Calculated properties

GGA-PBEsol run on W2B [I4/mcm, no. 140] finished: V/N = 12 Å^3/atom [measured: volume = 12.26 Å³/atom (diffraction)]
PET-OMat-S (machine-learned potential) run on Ta2Se3 [P21/m] finished: V/N = 21 Å^3/atom